First-principles data

According to HSE06, Cd$_{4}$ZnS$_{4}$Se [P1, no. 1] (uniaxially strained by -1.5% along [010], zero transverse strain) has a mean distance to the nearest neighbour of 2.451 Å, a shortest distance from S to its first shell of neighbours of 2.344 Å and a longest distance from S to its first shell of neighbours of 2.545 Å. According to r2SCAN, Zn$_{2}$Ag$_{5}$Al [I4/mmm, no. 139] has a volume of 16.2 Å³/atom. According to WC, A15 AlV$_{3}$ ((001) biaxial strain, ε = +0.5%) has a density of states within about 0.2 eV of the Fermi level of 1.829 states/eV per atom. At the MACE-MPA-0 (machine-learned potential) level, NiTa$_{7}$ [Im$\bar{3}$m, no. 229] ((110) biaxial strain, ε = +0.75%) shows a volume of 17.4 Å³/atom. At the r2SCAN level, HfSi$_{2}$O$_{6}$ [C222, no. 21] (under 20 GPa) shows a density of 5.896 g/cm³, a mean distance to the nearest neighbour of 1.641 Å, a shortest distance from O to its first shell of neighbours of 1.594 Å, a longest distance from O to its first shell of neighbours of 1.610 Å and a change in volume of -38.43 %. At the rVV10 level, C$_{6}$F$_{15}$P [R$\bar{3}$, no. 148] (under 1.5 GPa) shows a theoretical smallest direct gap of 4.622 eV. According to LDA, BiInSb2Te6 [C2] (C2 order with 54% unlike pairs) has a density of states within about 0.4 eV of the Fermi level of 0.447 states/eV per atom. At the r2SCAN+rVV10 level, W3Se3S2Te [Cm] (+6.75% shear strain between [100] and [010]) shows a hole mass (harmonic mean over directions) of 0.844 m_e and a median energy of the optical transitions of 4.301 eV. At the TASK level, Mo$_{2}$GeSe$_{6}$ [C2/m, no. 12] (in the Mo$_{2}$PtSe$_{6}$ lattice) shows a density of states within about 0.2 eV of the Fermi level of 0.235 states/eV per atom. According to PBEsol+D3(BJ), Al$_{3}$Ga$_{5}$Se$_{7}$S [P3m1, no. 156] (remark: doubtful: it includes the strain energy of another functional's geometry) has a formation energy of -0.57 eV/atom. At the CHGNet 0.3.0 (machine-learned potential) level, Zn$_{3}$Au$_{5}$PdMg$_{3}$ [Imm2, no. 44] (+1% strain applied along the [100] axis) shows a volume of 16.8 Å³/atom. According to PBEsol, InPd$_{2}$Hf [P4/mmm, no. 123] has a lowest optical phonon at the zone centre (negative if imaginary) of 88.21 cm⁻¹. At the r2SCAN level, Hf2TiNi4Ge4 [Immm] (-0.8% uniaxial strain along [010]) shows a lattice constant a of 3.889 Å, a lattice constant b of 6.363 Å, a lattice constant c of 12.75 Å, a density of 9.788 g/cm³, a mean distance to the nearest neighbour of 2.457 Å and a shortest distance from Ge to its first shell of neighbours of 2.347 Å. According to PBEsol, Al$_{3}$Co$_{2}$ [P$\bar{3}$m1, no. 164] has a density of states within about 0.2 eV of the Fermi level of 0.782 states/eV per atom, a shear modulus (Hill average) of 84.37 GPa, a Young's modulus (Hill average) of 213.2 GPa, an elastic constant C11 of 258.9 GPa, an elastic constant C12 of 107.3 GPa and an elastic constant C13 of 76.87 GPa. At the PBEsol level, V5Si3 [I4/mcm] shows an elastic constant C33 of 375.1 GPa, an elastic constant C44 of 109.7 GPa, a Poisson's ratio (Hill average) of 0.241, a longitudinal speed of sound in a polycrystal of 8.291 km/s, a transverse speed of sound in a polycrystal of 4.843 km/s and an elastic Debye temperature of 686.0 K. Experiment gives it a Poisson's ratio of 0.271, a longitudinal speed of sound of 7.82 km/s (by ultrasonic measurement) and a transverse speed of sound of 4.38 km/s (ultrasonic). Experiment gives V5Si3 (I4/mcm) a Debye temperature of 345 K (film, from parallel-resistor fit to resistivity curve, Bloch-Grüneisen resistivity fit). At the PBEsol level, K2PbAs2 [Ibam] (remark: doubtful) shows a hole mass (harmonic mean over directions) of 1.405 m_e. At the r2SCAN level, C$_{7}$H$_{10}$Se$_{5}$ [P1, no. 1] (remark: doubtful) shows an electron effective mass of 3.82 m_e. According to PBEsol, SnAgZr [Pnma, no. 62] has a formation energy of -0.36 eV/atom. At the SevenNet-l3i5 (machine-learned potential) level, Pb$_{2}$GeSiP$_{4}$ [I$\bar{4}$, no. 82] (remark: doubtful: it relaxed to a cell whose proportions differ from the given one's by over 8%) shows a formation energy of 0.00 eV/atom. According to PBEsol, tetragonal yttrium dicarbide has a volume of 13.5 Å³/atom. When it is measured, the volume is 13.95 Å³/atom (diffraction). According to r2SCAN+D3(BJ), carbon disulfide [Cmce, no. 64] (under 0.5 GPa) has a bulk modulus of 10 GPa. According to EAM (force field), Cu$_{5}$Ag$_{3}$ [P2/m, no. 10] ((001) biaxial strain, ε = +1.5%) has an energy relative to the unstrained cell of 0.488 meV/atom and a mean in-plane stress, positive in tension of 0.331 GPa. At the AM05 level, Al$_{4}$CuLaGe$_{2}$ [R$\bar{3}$m, no. 166] shows a density of states within about 0.2 eV of the Fermi level of 0.202 states/eV per atom. At the rVV10 level, HfSb [P63/mmc] shows a density of states within about 0.2 eV of the Fermi level of 0.420 states/eV per atom. At the r2SCAN level, Al$_{2}$Bi$_{2}$Li$_{4}$Se$_{3}$S$_{5}$ [P1, no. 1] shows a hole mass (harmonic mean over directions) of 0.949 m_e. At the PBEsol level, Zn$_{4}$CdS$_{2}$Se$_{3}$ [Imm2, no. 44] ((100) biaxial strain, ε = -1%) shows a hole mass (harmonic mean over directions) of 0.265 m_e, an energy relative to the unstrained cell of 1.672 meV/atom and a mean in-plane stress, positive in tension of -1.215 GPa. At the HSE06 level, ZnCu$_{2}$SiSSe$_{3}$ [Cm, no. 8] (Cm site ordering, fraction of unlike pairs = 50%) shows a theoretical band gap of 1.95 eV. According to PBEsol, Zn$_{3}$BeMgSe$_{5}$ [Imm2, no. 44] has a formation energy of -0.77 eV/atom. According to HSE06, Ni$_{7}$Pt [P$\bar{6}$m2, no. 187] has a magnetic moment of 0.77 μB/atom. At the HSE06 level, WZnCa$_{2}$O$_{6}$ [R3, no. 146] shows a theoretical smallest direct gap of 4.887 eV. According to r2SCAN+rVV10, FeC$_{4}$O$_{4}$ [Ibam, no. 72] has a lattice constant a of 6.614 Å, a lattice constant b of 13.61 Å, a lattice constant c of 5.425 Å, a density of 2.284 g/cm³, a mean distance to the nearest neighbour of 1.223 Å and a shortest distance from O to its first shell of neighbours of 1.151 Å. According to PET-OMAD-S+D3(BJ) (machine-learned potential), VNO$_{2}$F$_{6}$ [Cmmm, no. 65] (under 0.5 GPa) has a volume of 12.4 Å³/atom.